DFT results

rucklidgeite (PbBi2Te4), two-dimensional structure, 1-layer-thick film by HSE06 -> calculated smallest direct gap 1.623 eV
α-GeSe (Pnma) by LDA -> calculated smallest direct gap 0.795 eV [experiment: smallest direct gap 1.15 eV (single crystal, room-temperature absorption)]
BaSnS2(010) slab (P21/c), 12.5-Å-thick slab by r2SCAN -> calculated smallest direct gap 2.370 eV [experiment: bulk BaSnS2 (monoclinic, P21/c): band gap 2.4 eV]
In2NP (P3m1), (11-20) surface, 7.6 Å film by PBEsol -> calculated smallest direct gap 0.686 eV
rock-salt CsCl (Fm-3m), (001) surface, 3.4 Å film by PBE+D3 (remark: doubtful) -> calculated smallest direct gap 5.136 eV [experiment: bulk CsCl (Pm-3m): band gap 8.2 eV]
Mg2Ge, (111) surface slab, approximately 11 Å thick by PBE -> calculated smallest direct gap 0.798 eV
ScInAl2N4 (P3m1) by PBE -> calculated smallest direct gap 1.600 eV
Ga3P2As (P3m1), (11-20) surface, 7.8 Å film by HSE06@PBE -> calculated smallest direct gap 2.217 eV
wurtzite HgTe(10-10) slab (P63mc), 8.0-Å-thick slab by HSE06 -> calculated smallest direct gap 1.307 eV [experiment: bulk HgTe (F-43m): band gap 0.0 eV (300 K)]
GaInO3(0001) slab (R-3), 9.4-Å-thick slab by PBE0@PBE -> calculated smallest direct gap 4.210 eV [experiment: bulk GaInO3 (β-Ga2O3 type, C2/m): band gap 3.3 eV (approximate)]
WSeTe (P63mc) by PBE -> calculated smallest direct gap 1.387 eV
θ-Al2O3 by PBE0@PBE -> calculated smallest direct gap 7.282 eV [experiment: Al2O3 (α (corundum), R-3c): band gap 9.0 eV (approximate value)]
TiSiC2 (P63mc), (11-20) surface, 4.8 Å film by PBE (remark: doubtful: the gap is so narrow that the bands may be crossed or inverted) -> calculated smallest direct gap 0.276 eV
BaCdSbF(100) slab (P4/nmm), 4.6-Å-thick slab by HSE06@PBE -> calculated smallest direct gap 1.185 eV
AlNO4 (P21) by HSE06 -> calculated smallest direct gap 7.729 eV
MgZn3S2Se2(11-20) slab (P3m1), 10.0-Å-thick slab by PBE0@PBE -> calculated smallest direct gap 3.878 eV